Crystal; Symmetry; Case; Functional; Result; experimental value
Ti6Ni7Ga16; Fm-3m; at 3 GPa; PBEsol; "lattice constant a 11.63 Å; density 7.657 g/cm³; mean distance to the nearest neighbour 2.453 Å; shortest distance from Ni to its first shell of neighbours 2.394 Å; longest distance from Ni to its first shell of neighbours 2.535 Å; change in volume -2.063 %"; -
BaCrO3; P-3m1; -; PBE+U; "lattice constant a 5.703 Å; lattice constant c 13.91 Å"; -
Ag₂Al₂S₃Se; C2; ε_biax = -1.5% in the (001) plane; PBEsol; "lattice constant a 11.79 Å; lattice constant b 5.572 Å; lattice constant c 5.827 Å; density 4.358 g/cm³; mean distance to the nearest neighbour 2.331 Å; shortest distance from Ag to its first shell of neighbours 2.495 Å"; -
BiLaO₃; R3c; uniaxially strained by +2% along [0001]; PBEsol; "lattice constant a 6.208 Å; lattice constant c 15.12 Å; density 7.815 g/cm³; mean distance to the nearest neighbour 2.296 Å; shortest distance from La to its first shell of neighbours 2.369 Å; longest distance from La to its first shell of neighbours 2.489 Å"; -
AlO₃Sc; P3m1; external pressure of 10 GPa; PBEsol; "lattice constant a 3.105 Å; lattice constant c 5.990 Å; density 3.981 g/cm³; mean distance to the nearest neighbour 1.883 Å; mean distance from the Al site to its 7 nearest neighbours 2.216 Å"; AlO3Sc (perovskite, Pnma) at ambient pressure: density 4.28 g/cm³
WC-type NTa; -; ε_biax = -4.5% in the (0001) plane; PBEsol; "lattice constant a 2.794 Å; lattice constant c 2.929 Å; density 16.34 g/cm³; mean distance to the nearest neighbour 2.179 Å; shortest distance from Ta to its first shell of neighbours 2.179 Å; longest distance from Ta to its first shell of neighbours 2.179 Å"; "unstrained NTa (P-6m2): a = 2.94, c = 2.89 Å (single crystal, single-crystal XRD); unstrained NTa (phase not stated): density 14.4 g/cm³"
WO3; P-421m; -; PBEsol; "lattice constant a 7.598 Å; lattice constant c 3.868 Å; density 6.897 g/cm³; mean distance to the nearest neighbour 1.808 Å"; WO3 (P21/c): density 7.16 g/cm³ (crystalline, approximate)
WMo3Se8; Pmm2; -; rev-vdW-DF2; "lattice constant a 3.303 Å; lattice constant b 13.04 Å; lattice constant c 5.721 Å; density 7.439 g/cm³; mean distance to the nearest neighbour 2.540 Å"; -